DFT results

compound; symmetry; case; functional; remark; result; expt.
MgBeSi2As4; I-4; -; DFT-LDA; -; calculated minimum direct band gap 1.159 eV; -
Hf3VC4; I4/mmm; on the lattice of Hf3TaC4; BEEF-vdW; -; calculated energy gap 0.00 eV; -
MgRh5; P-62m; -; MACE-MPA-0 (machine-learned potential); -; ΔHf -0.12 eV/atom; -
Ti3VIn2; P4/mmm; at 10 GPa; DFT (PBEsol); without LO-TO splitting; highest-frequency Γ mode without LO–TO splitting 308 cm⁻¹; -
Pb3SSe2; C2/m; -; HSE06 hybrid DFT; -; calculated energy gap 0.74 eV; -
CaCo2P2; I4/mmm; -; PBEsol+SOC; -; "average DOS within approximately ±0.2 eV of the Fermi level 0.542 states/eV per atom; largest on-site spin moment 0.566 Bohr magnetons; magnitude of the largest atomic orbital magnetic moment 0.026 Bohr magnetons"; ordered moment 0.35 μB (single crystal, for Co, 4.2 K, zero-field 59Co NMR)
NbIr; P2/m; -; DFT (PBEsol); -; average DOS within approximately ±0.2 eV of the Fermi level 0.991 states/eV per atom; -
CdHgZn2Te4; P-42m; -; r2SCAN meta-GGA; without LO-TO splitting; highest-frequency Γ mode without LO–TO splitting 167 cm⁻¹; -
Ga3Al2P3As2; R3m; -; r2SCAN+rVV10; -; conduction-band effective mass 0.35 m_e; -
Ag2BiGaS4; I-4; -; DFT-LDA; -; ΔHf -0.37 eV/atom; -
FeB-type MnB; Pnma; -1% biaxial strain in the (100) plane; HSE06 hybrid DFT; doubtful; "E(ε) − E(0) 2.369 meV/atom; average in-plane stress (tensile positive) -3.867 GPa"; -
SnNI; P4/nmm; -; rVV10; -; "density ρ 6.051 g/cm3; mean nearest-neighbour distance 2.642 Å; a-axis length 3.940 Å; lattice parameter c 9.180 Å; ⟨d⟩ from the Sn site to its 4 NNs 2.220 Å"; -
ZnRh2In; Fm-3m; on the lattice of LiRh2In; TM; doubtful; average Fermi velocity 6.860 10⁵ m/s; -
tetragonal AgInS2; -; +1.5% shear strain between [100] and [001]; HSE06 hybrid DFT; -; lowest optical-branch frequency at the BZ center (negative for an imaginary mode) 38.97 cm⁻¹; -
Pb2CrSbO6; C2/m; -; DFT (PBEsol); -; Debye characteristic temperature from elastic data 390.6 K; -
RbLi2BiBr3Cl3; P1; -0.5% biaxial strain in the (100) plane; PET-MAD-S 1.6 (machine-learned potential); -; volume 32.0 Å³ per atom; -
AuGeSb; P3m1; -; DFT (PBEsol); without LO-TO splitting; highest-frequency Γ mode without LO–TO splitting 139 cm⁻¹; -
sudovikovite (PtSe2); -; +2.25% shear strain between [11-20] and [0001]; r2SCAN+D3(BJ); -; "average DOS within approximately ±0.2 eV of the Fermi level 0.143 states/eV per atom; E(ε) − E(0) 0.904 meV/atom; shear component of the stress tensor 0.611 GPa; average Fermi velocity 3.450 10⁵ m/s"; -
MgCd2SSe2; Cmc2_1; -; DFT (PBEsol); -; volume 26.2 Å³ per atom; -
RbLiCdTe2; I-4m2; -; optPBE-vdW; -; calculated minimum direct band gap 1.355 eV; -
ZrW2Si2; P4/mbm; -; r2SCAN meta-GGA; -; average DOS within approximately ±0.2 eV of the Fermi level 0.606 states/eV per atom; -
Li4IrCu; I422; -; LAK; -; average DOS within approximately ±0.2 eV of the Fermi level 0.261 states/eV per atom; -
PdPt2Cu; P4/mmm; -; optPBE-vdW; doubtful; "average DOS within approximately ±0.4 eV of the Fermi level 0.988 states/eV per atom; mixing energy relative to Pd3Cu and Pt3Cu in the Pm-3m structure -1.583 meV/atom"; -
chalcopyrite ZnSnAs2; -; -2.4% uniaxial strain along [001]; DFT (PBEsol); "doubtful: differences from other cells or methods may come from unequal k-meshes, smearings or other settings; without LO-TO splitting"; highest-frequency Γ mode without LO–TO splitting 240 cm⁻¹; -
Sr2MnO3; Immm; +1% uniaxial strain along [010], other dimensions held; r2SCAN meta-GGA; -; lowest optical-branch frequency at the BZ center (negative for an imaginary mode) 123.1 cm⁻¹; -
zinc-blende GaN; F-43m; +2% biaxial strain in the (110) plane; PET-OMat-S (machine-learned potential); -; "κl,avg (300 K) 140.2 W/m·K; mean phonon thermal conductivity κph at 300 K, excluding phonon-isotope scattering 190.1 W/m·K"; unstrained GaN (phase not stated): thermal conductivity 2.3 W/(cm K) (single crystal, 298 K, freestanding, 200 um thick, steady-state four-probe)
Na6Al2As3P; Cm; -; r2SCAN meta-GGA; -; "mean high-frequency relative permittivity 6.233; polarization-averaged long-wavelength refractive index 2.497"; -
CuBC4N4; P-43m; -; DFT (PBEsol); -; calculated energy gap 3.31 eV; -
Ni2GeS4; I-42m; -; r2SCAN+rVV10; doubtful: a missing or small moment may come from starting with too little spin, or none; calculated energy gap 0.00 eV; -
TaBiV2O10; Amm2; -; GW (G0W0@r2SCAN); -; calculated energy gap 2.44 eV; -
Co2Pt2NiAl; P4mm; -; DFT (PBEsol); -; bulk modulus B0 224 GPa; -
MnFePt2Ni4; C222; -; PET-OMat-S (machine-learned potential); -; bulk modulus B0 44 GPa; -